Computed values

Compound & Space group & System & Functional & Remark & Result & experimental value \\
\hline
BeZn3S4 & I-42m & - & M06 & - & theoretical Eg (direct) 4.571 eV & - \\
Ba3Sc4O9 & R-3 & +3% biaxial strain in the (11-20) plane & r2SCAN+rVV10 & - & theoretical Eg (direct) 3.973 eV & - \\
Zn3S2Te & I-4m2 & - & HSE & - & theoretical Eg (direct) 2.190 eV & - \\
GeH & R-3m & - & rev-vdW-DF2 & - & theoretical Eg (direct) 0.657 eV & - \\
Ba2LaNbO6 & C2/m & - & vdW-DF-C09 & - & theoretical Eg (direct) 3.159 eV & - \\
Ti2N2O & Cmc21 & - & HSE & - & theoretical Eg (direct) 3.304 eV & - \\
GaSbO4 & P2/c & - & r²SCAN & - & theoretical Eg (direct) 2.249 eV & - \\
K2Mg3PbP4 & C222 & - & SCAN & - & theoretical Eg (direct) 0.847 eV & - \\
Ag2SOH2 & Pmn2_1 & - & HSE & - & theoretical Eg (direct) 2.162 eV & - \\
ZnSiN2 & R-3m & - & DFT-LDA & - & theoretical Eg (direct) 2.739 eV & - \\
CdTe & - & +4.5% uniaxial strain along [110] & SCAN+rVV10 & - & theoretical Eg (direct) 0.851 eV & unstrained CdTe (F-43m): band gap 1.45 eV (298 K) \\
HgN2 & C2/m & - & r²SCAN & doubtful & theoretical Eg (direct) 1.615 eV & - \\
Cs2MgGeCl6 & Fm-3m & on the lattice of Cs2CdGeCl6 & HSE12 & - & theoretical Eg (direct) 4.687 eV & - \\
ZnCdSSe & Cm & - & evGW@r2SCAN & - & theoretical Eg (direct) 2.578 eV & Cd0.5Zn0.5S0.5Se0.5 (wurtzite, P63mc): band gap 2.45 eV (film, 300 K, optical transmission) \\
ScInS2 & R-3m & - & HSE & - & theoretical Eg (direct) 2.175 eV; orientationally averaged effective hole mass (harmonic average) 0.289 m0 & - \\
SrMgZn2F8 & Cmmm & +2.4% biaxial strain in the (001) plane & B1WC & - & theoretical Eg (direct) 6.696 eV & - \\
CsNaCdO2 & C2/m & - & HSE & - & theoretical Eg (direct) 2.692 eV & - \\
NaAgS & Cmme & - & DFT-LDA & - & theoretical Eg (direct) 2.329 eV & - \\
BiO2 & C2/c & -2.4% uniaxial strain along [100] & DD-RSH-CAM & - & theoretical Eg (direct) 2.981 eV & unstrained BiO2 (monoclinic, C2/c): optical gap 2.0 eV (powder, UV-Vis diffuse reflectance) \\
MgGeZn3O5 & Imm2 & - & HISS & - & theoretical Eg (direct) 2.135 eV & - \\
Rb2PtTe2 & Immm & - & DD-RSH-CAM & - & theoretical Eg (direct) 2.620 eV & - \\
low-pressure Mg3BN3 & - & - & SCAN0 & - & theoretical Eg (direct) 3.402 eV & - \\
CdIn2SiO6 & R3 & +1.5% biaxial strain in the (0001) plane & HSE & - & theoretical Eg (direct) 3.102 eV & - \\
BeS & P4/nmm & on the lattice of BeSe & HSE06+D3(BJ) & - & theoretical Eg (direct) 4.730 eV & - \\